## face-centered cubic platinum
RPBE results
aggregate shear modulus: 47.1 GPa
Young's modulus (isotropic average): 132 GPa
ν_iso: 0.404
second-order elastic constant C11: 284 GPa
second-order elastic constant C12: 204 GPa
second-order elastic constant C13: 204 GPa
lab value: shear modulus 62 GPa, Young's modulus 173 GPa (fcc), Poisson's ratio 0.39, C11 348.7 GPa (single crystal, 300 K, inelastic X-ray scattering), C12 250.7 GPa (single crystal, 300 K)

## iron pyroborate (Fe2B2O5) in P-1, lattice parameters and atomic positions from r2SCAN+U
B3LYP results
calculated band-gap energy: 3.5 eV
lab value: band gap 3.6 eV (absorption edge from diffuse reflectance)

## cubic Sc2O3 in Ia-3
revTPSS results
bulk modulus: 174 GPa
lab value: bulk modulus 188 GPa (isothermal)

## cubic barium yttrium tantalate
DFT (LDA) results
volume: 15 Å³/atom

## Na2ZnGe2S6 in Cc
hybrid DFT (HSE06) results
remark: it relaxed far from the starting structure
E_f: -0.8 eV/atom

## rhenium trichloride (ReCl3) in R-3m
revPBE results
remark: it relaxed far from the starting structure
E_f: -0.7 eV/atom
lab value: formation enthalpy -0.683 eV/atom (hexagonal, 298 K)

## indium niobate (InNbO4) in P2/c
PET-OMat, Reuss's bound at 300 K, on a structure that the potential relaxed and DFT didn't results
bulk modulus: 154 GPa
lab value: bulk modulus 179 GPa (powder, synchrotron X-ray diffraction under pressure)

## Bi6Cu3S10I in Pnma
rVV10 results
a-axis lattice constant: 17.752 angstrom
b-axis lattice constant: 4.057 angstrom
c: 27.607 angstrom
lab value: a = 17.476, b = 4.008, c = 27.391 Å (296 K, diffraction, on the paper's own axes)

## magnesium plumbide (Mg2Pb) in Fm-3m
HSE06, corrected for spin-orbit coupling results
calculated band-gap energy: 0.0 eV

## C16 Zr2Ni
rev-vdW-DF2 results
E_f: -0.4 eV/atom
lab value: formation enthalpy -93.5 kJ/mol (by direct synthesis calorimetry)

## SrCu2O2 in I41/amd
revPBE results
a-axis lattice constant: 5.637 angstrom
c: 9.852 angstrom
lab value: a = 5.469, c = 9.826 Å (powder)

## Se5 Th2 in Pbcn, r²SCAN-relaxed geometry
PBE0 results
calculated band-gap energy: 1.9 eV

## Tl2TeBr6 in P4/mnc, on the r2SCAN+rVV10 structure
LC-ωPBE results
calculated band-gap energy: 6.7 eV
lab value: optical gap 2.06 eV (optical)

## filled skutterudite EuOs4Sb12
r2SCAN0 results
volume: 24 Å³/atom

## wurtz-stannite AgCd2GaS4
vdW-DF-cx results
a-axis lattice constant: 8.112 angstrom
b-axis lattice constant: 6.891 angstrom
c: 6.605 angstrom
lab value: a = 8.139, b = 6.939, c = 6.601 Å (293 K, diffraction, on the paper's own axes)

## scacchite (MnCl2) in R-3m
rev-vdW-DF2 results
a-axis lattice constant: 3.654 angstrom
c: 17.501 angstrom
lab value: a = 3.69, c = 17.52 Å (scacchite, X-ray powder diffraction)

## cubic silicon hexaboride
vdW-DF2 results
calculated band-gap energy: 0.0 eV
lab value: SiB6 (Pnnm): band gap 0.5 eV (approximate)

## PrPt2 in Fd-3m
vdW-DF-cx results
volume: 19 Å³/atom
lab value: volume 19.09 Å³/atom (diffraction)

## carbon (C) in Fd-3m
revPBE results
second-order elastic constant C33: 1033 GPa
second-order elastic constant C44: 547 GPa
second-order elastic constant C66: 547 GPa
lab value: C44 576 GPa (cubic, single crystal)

## PbTaSe2 in P-6m2
LAK results
E_f: -0.7 eV/atom

## portlandite calcium hydroxide
rev-vdW-DF2 results
aggregate shear modulus: 22.7 GPa
Young's modulus (isotropic average): 56.6 GPa
ν_iso: 0.246
second-order elastic constant C11: 105 GPa
second-order elastic constant C12: 32.1 GPa
second-order elastic constant C13: 11.6 GPa
lab value: shear modulus 21.2 GPa (single crystal, Brillouin scattering), Young's modulus 51.4 GPa (single crystal, Brillouin scattering), Poisson's ratio 0.23 (single crystal, Brillouin scattering), C11 102 GPa (portlandite, single crystal, Brillouin spectroscopy), C12 30.2 GPa (single crystal, Brillouin scattering), C13 8.4 GPa (single crystal, Brillouin scattering)

## barium nickel tantalate (Ba3NiTa2O9) in P-3m1
DFT (PBEsol) results
E_f: -2.8 eV/atom

## gamma′-trinickel aluminide in Pm-3m
BLYP results
second-order elastic constant C33: 217 GPa
second-order elastic constant C44: 101 GPa
second-order elastic constant C66: 101 GPa
lab value: C44 124 GPa (single crystal)

## Bi12 O20 Ti1 in I23
MS2 results
aggregate shear modulus: 33.4 GPa
Young's modulus (isotropic average): 84.7 GPa
ν_iso: 0.267
second-order elastic constant C11: 125 GPa
second-order elastic constant C12: 28.3 GPa
second-order elastic constant C13: 28.3 GPa
lab value: C11 112 GPa (295 K, piezoelectric resonance), C12 28 GPa (295 K)